Crystal, Symmetry, System, measured, Method, Remark, Result
Mg3O5Zn2(100), "C2/m, no. 12", 13.0 Å thick layer, -, DFT-PBEsol, -, calculated lowest direct bandgap 0.212 eV
Sn3S2Se4, R3, "sheet, 2 layers", -, DFT (LDA), doubtful, ionization potential 6.59 eV
N4ScTi3, "Pm-3m, no. 221", -, -, DFT (LDA), doubtful, density of electronic states g(E) within roughly 0.4 eV on either side of the Fermi level 0.361 states/eV per atom
GeHfO3, -, nanosheet, -, PBEsol+SOC, -, electron affinity 3.03 eV
HfSe6SnZr, "P312, no. 149", "nanosheet, 1-layer", -, DFT-PBE, -, electron affinity 5.60 eV
Pt3Zn, -, "(111) thin film, around 9 Å in thickness", -, DFT-PBEsol, -, calculated band-gap energy 0.00 eV
Al2AsGa2Sb3, "R3m, no. 160", -, -, DFT-PBE, doubtful, ΔEf -0.17 eV/atom
epsilon-tantalum nitride, "P-62m, no. 189", -, "TaN (phase not stated): formation enthalpy -58.2 kcal/mol, or -1.26 eV/atom (298 K)", DFT-PBEsol, -, ΔEf -1.37 eV/atom
B1 lead selenide(001), -, 15.4 Å thick layer, -, WC, -, ionization potential 4.47 eV
B2S2Te, "P-3m1, no. 164", "nanosheet, 1-layer", -, PBE+D3(BJ), -, average nearest-neighbor distance ⟨dNN⟩ 2.050 Å; vertical distance between the top and bottom atoms 6.471 Å; cell parameter a 3.103 Å
CoRu(001), "P2/m, no. 10", 19.1 Å thick layer, -, DFT-PBE, -, work function Φ 4.97 eV
C3GeO8, "C2, no. 5", "O-site N (NO) (site 4 of 4), 12.5% N-doped", -, DFT-PBEsol, -, cell parameter a 5.866 Å; lattice parameter b 5.829 Å; unit-cell edge length c 6.214 Å; average distance from the dopant atom to the nearest neighboring atom 1.457 Å; change in average atomic volume -0.218 %
3R-MoS2, R3m, "sheet, 2 layers", MoS2 (P63/mmc): electron affinity 4 eV, DFT (LDA), doubtful, electron affinity 4.51 eV
Pt2GeSi, Pmma, -, -, PET-OMat-S (machine-learned potential), without LO-TO splitting, highest-frequency Γ mode without LO–TO splitting 331 cm^-1
GeSiTi2, "P-6m2, no. 187", -, -, optB88-vdW, -, density of electronic states g(E) within roughly 0.4 eV on either side of the Fermi level 0.540 states/eV per atom
Al2C2HfNb3, "P3m1, no. 156", "Nb-site Ta (TaNb) (site 2 of 3), sublattice concentration 1/12", -, AM05, -, density of electronic states g(E) within roughly 0.4 eV on either side of the Fermi level 0.346 states/eV per atom
Br8HfZr, "P2, no. 3", "neutral vacancy on the Br sublattice (VBr) (site 2 of 4), supercell of 30 atoms", -, vdW-DF2, -, total magnetic moment per cell 1 Bohr magnetons; largest local spin magnetic moment μ_spin 0.532 Bohr magnetons
AgAl2Pd, "Fm-3m, no. 225", -, -, revPBE, -, density of electronic states g(E) within roughly 0.4 eV on either side of the Fermi level 0.216 states/eV per atom
Cd3S2Se, "P31m, no. 157", "neutral vacancy on the S sublattice (VS) (site 2 of 2), 36-atom supercell, elemental reference states", -, DFT-PBEsol, -, energy of formation 2.51 eV
MoNbW, "P3m1, no. 156", "Mo-site Ag (AgMo), 25% Ag-doped", -, vdW-DF, -, density of electronic states g(E) within roughly 0.4 eV on either side of the Fermi level 0.728 states/eV per atom
fcc ruthenium(001), -, 3.7 Å thick layer, "Ru (P63/mmc): work function 5.52 eV ((001) face, macroscopic work function)", DFT (LDA), -, work function Φ 5.11 eV
MgO2Sr, "Pnma, no. 62", -, -, DFT-PBEsol, -, cell parameter a 5.688 Å; lattice parameter b 3.397 Å; unit-cell edge length c 10.85 Å; density 4.562 g/cm^3; average nearest-neighbor distance ⟨dNN⟩ 2.158 Å; minimum distance between any two atoms 2.046 Å
RuB2, Pmmn, "neutral B vacancy, 24-atom cell, Ru-rich", -, DFT-r2SCAN, -, energy of formation 0.76 eV
silica(110), "I-4, no. 82", 18.8 Å thick layer, "SiO2 (amorphous): mean surface energy 0.26 J/m² (296 K, total surface energy (enthalpy), heat of solution)", DFT-PBE, -, γ_surf 1.58 J m⁻²
CaGa4O7, "C2/c, no. 15", "neutral vacancy on the O sublattice (VO) (site 3 of 4), supercell of 24 atoms", -, HSE06@PBE, -, calculated largest gap near EF 3.480 eV; calculated E_gap (HOMO-LUMO) 3.480 eV
Mg3O4Zn, "Cmmm, no. 65", "Mg-site Sb (SbMg) (site 1 of 2), -1% biaxial strain in the (001) plane (cubic {110}), 16.7% Sb substitution", -, DFT-PBEsol, doubtful, total magnetic moment per cell 0.122 Bohr magnetons; largest local spin magnetic moment μ_spin 0.024 Bohr magnetons
iridium ditelluride(010), "C2/m, no. 12", 8.0 Å thick layer, "IrTe2 (P-3m1): work function 5.3 eV (single crystal, (001) face, 298 K, photoemission secondary-electron edge)", DFT-PBE, -, work function Φ 4.75 eV
GePd2Si(100), "Pmn21, no. 31", 3.5 Å thick layer, -, revPBE, -, work function Φ 4.49 eV
AlInP2(11-20), "P3m1, no. 156", 4.0 Å thick layer, "Al0.5In0.5P (alloy, F-43m): smallest direct gap 2.69 eV (film, 5 K)", DFT-PBEsol, -, calculated band-gap energy 2.02 eV
AlIn3N4, P-43m, -, -, DFT-r2SCAN, -, B0 156 GPa
γ-magnesium orthosilicate, -, "Si-site Ga (GaSi), 12.5% Ga-doped", -, DFT-PBEsol, -, total magnetic moment per cell 0.999 Bohr magnetons; largest local spin magnetic moment μ_spin 0.080 Bohr magnetons
alpha-germanium nitride, -, "N-site C (CN) (site 4 of 4), sublattice concentration 1/16", -, DFT-PBEsol, -, cell parameter a 8.295 Å; unit-cell edge length c 5.979 Å; average distance from the impurity site to the 3 nearest atoms 1.911 Å; change in average atomic volume 0.719 %